anatase TiO2 (space group I41/amd), at 8 GPa
functional: GW (G0W0 from PBE)
computed direct band gap: 3.942 eV
expt.: TiO2 (anatase, I41/amd) at ambient pressure: smallest direct gap 3.98 eV (experiment quoted from earlier work)

cubic barium zirconate (space group Pm-3m), +1.6% biaxial strain in the (110) plane
functional: DFT (PBE)
computed direct band gap: 3.203 eV
expt.: unstrained BaZrO3 (cubic perovskite, Pm-3m): smallest direct gap 4.89 eV (UV-visible transmittance)

ordered Sn₀.₅Si₀.₅O₂ (space group P2₁)
functional: DFT (PBEsol)
computed direct band gap: 2.575 eV

ordered Hf₀.₅Zr₀.₅Cl₄ (space group P-1)
functional: HSE06@PBE
computed direct band gap: 5.268 eV

CuBiO₂ (space group P3m1), at 4 GPa
functional: PBE0
computed direct band gap: 2.863 eV

ordered ZnS₀.₇₅Se₀.₂₅ (space group P3m1), +1% uniaxial strain along [0001]
functional: DFT-LDA
computed direct band gap: 1.519 eV

In2AlGaSe2Te2, sheet
functional: PBE+D3(BJ)
computed direct band gap: 1.235 eV

Sn₂GeS₆, two-dimensional structure, on the lattice of Sn2GeSe6
functional: HSE06 hybrid DFT
computed direct band gap: 2.261 eV

BiSb₃SeTe₅ (space group Cm)
functional: HSE06@PBE
remark: doubtful: the step to a band edge, which was taken from another method's bands, may not hold here
computed direct band gap: 0.360 eV

wurtzite indium phosphide
functional: DFT (PBEsol)
computed direct band gap: 0.627 eV
expt.: InP (P63mc): band gap 1.42 eV (nanostructure, 300 K, photoluminescence)

alpha-tin monosulfide (space group Pnma), +0.5% uniaxial strain along [001]
functional: HSE06 hybrid DFT
computed direct band gap: 1.426 eV
expt.: unstrained SnS (orthorhombic, Pnma): smallest direct gap 1.3 eV (bulk)

CdZnGeO4 (space group Imma), +1.5% biaxial strain in the (010) plane, other dimensions held
functional: r2SCAN0
computed direct band gap: 3.669 eV

Hf2ZrSSe5 (space group P3m1), +0.5% biaxial strain in the (0001) plane
functional: DFT (PBE)
computed direct band gap: 0.894 eV

Mg₂HfSiO₆ (space group R3), on the lattice of Mg2TiSiO6
functional: HSE06 hybrid DFT
computed direct band gap: 6.968 eV

RbOH (space group P21/m), +0.8% biaxial strain in the (001) plane
functional: B3LYP
computed direct band gap: 4.946 eV

Zn₂SnSiO₆ (space group R3)
functional: PBEsol+U
computed direct band gap: 3.025 eV

8H-zinc sulfide, +0.75% uniaxial strain along [0001]
functional: PBE+U
computed direct band gap: 2.315 eV
expt.: unstrained ZnS (8H, P63mc): band gap 3.83 eV

Li₂PdO₂ (space group Immm), -1.5% uniaxial strain along [010]
functional: PBE0@PBE
computed direct band gap: 4.509 eV

InScO₃ (space group P3m1)
functional: r2SCAN meta-GGA
computed direct band gap: 2.740 eV

Mg₂GaVP₄ (space group I-4), +2% biaxial strain in the (100) plane
functional: r2SCAN meta-GGA
computed direct band gap: 0.619 eV

As₂SiWO₈ (space group Pm), on the lattice of Sb2SiWO8
functional: PBE0@PBE
computed direct band gap: 4.416 eV

51R-silicon carbide
functional: r2SCAN meta-GGA
computed direct band gap: 3.518 eV
expt.: SiC (cubic, F-43m): smallest direct gap 6.0 eV (300 K)

AlPN₂, two-dimensional structure, +0.8% biaxial strain in its plane
functional: PBE+D4
computed direct band gap: 2.156 eV

ordered W₀.₇₅Mo₀.₂₅O₃ (space group P4), -1.5% biaxial strain in the (001) plane
functional: HSE06@PBE
computed direct band gap: 2.487 eV

ScTaO4 (space group Cmc21)
functional: DFT (PBE)
computed direct band gap: 3.441 eV

anatase-type SnO2 (space group I41/amd), +3% uniaxial strain along [001]
functional: LDA (VWN)
computed direct band gap: 1.847 eV
expt.: unstrained SnO2 (P42/mnm): band gap 3.6 eV (bulk)

Hf₂ZrS₆ (space group R-3), +2.25% biaxial strain in the (0001) plane
functional: PBE0@PBE
computed direct band gap: 3.294 eV

beta-germanium nitride (space group P6₃/m)
functional: DFT (PBE)
computed direct band gap: 2.168 eV

ordered AlP₀.₅As₀.₅ (space group R3m)
functional: r2SCAN+D4
computed direct band gap: 2.607 eV

ordered MgS₀.₅Se₀.₅ (space group R3m)
functional: PW91
computed direct band gap: 2.649 eV

Hg3AsSe4I (space group P63mc), at 4.5 GPa
functional: WC
computed direct band gap: 1.253 eV

BaSnTe₂ (space group R-3m)
functional: GW (G0W0 from PBEsol)
computed direct band gap: 1.772 eV